- YPtTiTe₅ (space group Pmmn): r²SCAN+rVV10 formation energy -0.8 eV per atom
- BiHg₃Se₄Br (space group P6₃mc), (0001) face: r²SCAN+rVV10 surface energy 0.2 J/m²
- CoNi (space group P3̄m1): PBEsol largest atomic moment 1.69 μB, magnetisation 1.26 T, size of the spin polarisation at Fermi level 72 %, lead of parallel spins over the best other order 11 meV per magnetic atom [experimental value: Co0.5Ni0.5 (alloy, fcc, Fm-3m): saturation moment per atom 1.173 μB (298 K); CoNi (Fm-3m): ordered moment 1.8 μB (for Co, neutron diffraction)]
- LiAsSe₂ (space group Cc): r2SCAN volume 23 Å³ per atom [experimental value: volume 21.74 Å³/atom (100 K, diffraction)]
- W2Mo2Fe3 (space group P6/mmm): PBEsol+DMFT at 600 K with a fixed double counting magnetic ions' share of the states at the poorer edge of the gap by DMFT, taken as 0 if there is no gap or a wide band sets it 0.00 %
- Sb₄Se₃ (space group R3̄m), (101̄4) face: r²SCAN+rVV10 (remark: perhaps lowered by a distortion) surface energy 0.5 J/m²
- MnInGaAlO₆ (space group Pna2₁): r2SCAN net moment per magnetic atom with spins free to turn 0.00 μB
- Fe3Ge (space group Immm): r2SCAN density 8.11 g/cm³, energy above competing phases 36 meV/atom, cohesive energy 4.51 eV/atom, states at Fermi level 0.49 per eV per atom
- FeInO3 (space group R3m): r2SCAN net magnetic moment 0.0 μB per atom
- Au₂RuTe₃ (space group Cm): r²SCAN+rVV10 calculated band gap 0.0 eV
- Cu4MgO3 (space group Immm): r2SCAN density 5.83 g/cm³, energy above competing phases 251 meV/atom, cohesive energy 4.10 eV/atom, states at Fermi level 0.30 per eV per atom
- CoGa₂ (space group P4/mmm), (100) face: r2SCAN surface energy 1.2 J/m²